Computed values

TaSTe (P-6m2, no. 187) / PBE+D3(BJ) / crystal density: 8.769 g/cm3 / average nearest-neighbor distance: 2.641 Å / lattice parameter a: 3.375 Å / lattice constant c: 13.08 Å / mean bond length between the Ta site and its 6 nearest neighbours: 2.641 Å
La2NiSiO6 (P4/mmm) / DFT-PBE / net spin moment: 0.06 μB/atom
rhombohedral potassium metaniobate (R3m, no. 160), -1% strain applied along the [11-20] axis / DFT-PBEsol / cell volume per atom: 12.8 A^3/atom; vs experiment: unstrained KNbO3 (P4mm): volume 12.98 Å³/atom (diffraction)
Co3PtSi8 (Cmmm) / BLYP / electronic density of states near the Fermi level (within about 0.4 eV): 0.286 states/eV per atom
Fe3Co6GeSi2 (P-3m1) / DFT-PBEsol / E_form: -0.31 eV per atom
magnesium metasilicate (MgSiO3) (C2/m, no. 12), under biaxial strain of -3% in the (100) plane / rigid-ion Morse (force field) / total energy per atom referenced to zero strain: 17.92 meV per atom / mean in-plane stress σ_∥ (positive = tensile): -9.461 GPa
strontium iridium chromium oxide (Sr3IrCrO6) (R-3c, no. 167) / PBE+U / lattice parameter a: 9.622 Å / lattice constant c: 11.37 Å
B20 ruthenium monosilicide / DFT (r2SCAN) / softest optical mode frequency at q = 0 (negative if unstable): 165.6 cm^-1
TiNi3Al8 intermetallic (C222, no. 21) / PET-OMat-S (machine-learned potential) (remark: without LO-TO splitting) / highest-frequency Γ mode without LO–TO splitting: 444 cm^-1
Ga7Te10 (R32), +2% biaxial strain in the (0001) plane / DFT-PBE / lattice parameter a: 15.01 Å / lattice constant c: 18.05 Å / crystal density: 4.992 g/cm3 / average nearest-neighbor distance: 2.639 Å / shortest Te–neighbor distance in the first coordination shell: 2.585 Å / maximum distance from Te to its first-shell neighbors: 2.736 Å; vs experiment: unstrained Ga7Te10 (R32): a = 14.323, c = 17.855 Å (diffraction)
KLaSn2O6 (P4/mmm), +1.5% biaxial strain in the (110) plane, other dimensions held / HSE06@PBE / computed direct gap E_g,dir: 3.640 eV
cubic perovskite barium zirconium oxide / DFT-PBEsol / Hill shear modulus: 98.98 GPa / Young's modulus E in the Hill approximation: 246.9 GPa / C11: 322.5 GPa / C12: 83.17 GPa / C44: 87.17 GPa; vs experiment: shear modulus 103 GPa (cubic perovskite), Young's modulus 240.5 GPa (polycrystal, 96% dense, 298 K)
Cu3Co (Fm-3m) / SevenNet-l3i5 (machine-learned potential) (remark: not the ground state) / softest optical mode frequency at q = 0 (negative if unstable): 168.3 cm^-1
WHfS3Te (P3m1), at 2 GPa / r2SCAN+D3(BJ) / volumetric strain: -4.435 %
rubidium titanium vanadium oxide (RbTiV2O7) (P2/c, no. 13) / PBE+U / cell volume per atom: 13.6 A^3/atom
WC-type niobium(III) nitride, under biaxial strain of +1.5% in the (11-20) plane, other dimensions fixed / SevenNet-l3i5 (machine-learned potential) / softest optical mode frequency at q = 0 (negative if unstable): 419.9 cm^-1